Simulation summary

orthorhombic Rb2O (rubidium(I) oxide) (space group Pnma, no. 62) by PBEsol => V/N 23.5 A^3/atom; vs lab value: Rb2O (Fm-3m): volume 25.52 Å³/atom (diffraction)
Pt3AgCu4 (space group Pmm2), -3% uniaxial strain along [010] by HSE06 => V/N 13.9 A^3/atom
monoclinic CoNiAgSb4 (space group C2/m, no. 12), biaxially strained by -0.5% in the (010) plane by PBEsol => V/N 19.9 A^3/atom
monoclinic LaY5As6 (space group C2/m, no. 12), biaxially strained by -2% in the (010) plane by PET-MAD-S 1.6 (machine-learned potential) => V/N 24.7 A^3/atom
tetragonal TiCoCu (space group I4mm, no. 107), biaxially strained by +1.6% in the (001) plane by MACE-MPA-0 (machine-learned potential) => V/N 13.2 A^3/atom
tetragonal calcium titanium trioxide perovskite, +0.75% [110] uniaxial strain by rigid-ion Morse (force field) => V/N 11.3 A^3/atom; vs lab value: unstrained CaTiO3 (I4/mcm): volume 11.76 Å³/atom (298 K, diffraction)
trigonal PtTaS2Te2 (space group P3m1, no. 156) by vdW-DF2 => V/N 26.5 A^3/atom
cubic MgFeIrSn (space group F-43m, no. 216) by LDA => V/N 14.3 A^3/atom
orthorhombic Ir4Ni2Pd3 (space group Immm, no. 71) by r²SCAN => V/N 13.7 A^3/atom
trigonal Ti2ZrS2Se4 (space group P3m1, no. 156) by rev-vdW-DF2 => V/N 22.5 A^3/atom
tetragonal Au5Pd (space group P4/mmm, no. 123) by HISS => V/N 17.1 A^3/atom
chalcostibite CuSbS2 (space group Pnma) by rev-vdW-DF2 => V/N 20.8 A^3/atom; vs lab value: volume 20.69 Å³/atom (diffraction)
trigonal LuAgMo2O8 (space group P-3m1, no. 164) by PBEsol => V/N 16.1 A^3/atom
ScCr5 (space group C2/m) by MACE-MPA-0 (machine-learned potential) => V/N 13.1 A^3/atom
L11 PtCu (space group R-3m, no. 166) by PET-OMAD-S (machine-learned potential) => V/N 13.4 A^3/atom
monoclinic ordered SrCaMg0.5Cd0.5P2 (space group Cm, no. 8), +1% [100] uniaxial strain by r²SCAN => V/N 25.1 A^3/atom
cubic silver tantalate by PET-OMat-S (machine-learned potential) => V/N 12.8 A^3/atom; vs lab value: AgTaO3 (R3c): volume 12.10 Å³/atom (diffraction)
tetragonal Ag4WO5 (space group I4/m, no. 87), biaxially strained by +2% in the (001) plane by PET-OMat-S (machine-learned potential) => V/N 15.3 A^3/atom
tetragonal Ba2Ag2ZnO2Te2 (space group I4/mmm, no. 139) by PBEsol => V/N 21.3 A^3/atom
orthorhombic Mn2Fe3Al3 (space group Pmmm, no. 47) by r²SCAN => V/N 12.8 A^3/atom
monoclinic Co3CuNi4 (space group P2/m, no. 10) by EAM (force field) => V/N 11.1 A^3/atom
tetragonal SmAsO4 (samarium orthoarsenate) (space group I41/a, no. 88), biaxially strained by +1.6% in the (001) plane by PET-OMat-S (machine-learned potential) => V/N 12.9 A^3/atom
orthorhombic SnPtO4 (space group Cmmm, no. 65), biaxially strained by +0.75% in the (100) plane by r²SCAN => V/N 11.6 A^3/atom
Na2AgTlF6 (space group R3) by r²SCAN => V/N 14.8 A^3/atom
orthorhombic MoCu3RuNi3 (space group Pmm2, no. 25) by PBEsol => V/N 11.8 A^3/atom
rhombohedral Pb3SnMgTe5 (space group R3m, no. 160), -2% [11-20] uniaxial strain by r²SCAN => V/N 32.5 A^3/atom
rhombohedral Pt3AuSi6 (space group R-3m, no. 166) by PBEsol => V/N 16.3 A^3/atom
LaDyCu2Si2 (space group P-3m1) by r²SCAN => V/N 20.2 A^3/atom
monoclinic LaAu3As2 (space group C2/m, no. 12) by PET-OMAD-S (machine-learned potential) => V/N 20.9 A^3/atom
triclinic PPbF7 (space group P-1, no. 2) by r2SCAN+rVV10 => V/N 12.1 A^3/atom
B2 CoGa (space group Pm-3m, no. 221), pressure: 10 GPa by WC => V/N 11.2 A^3/atom; vs lab value: CoGa (Pm-3m) at ambient pressure: volume 11.92 Å³/atom (diffraction)
trigonal Nb4Mo3Ni2 (space group P-3m1, no. 164), -0.75% [1-100] uniaxial strain by r²SCAN => V/N 15.6 A^3/atom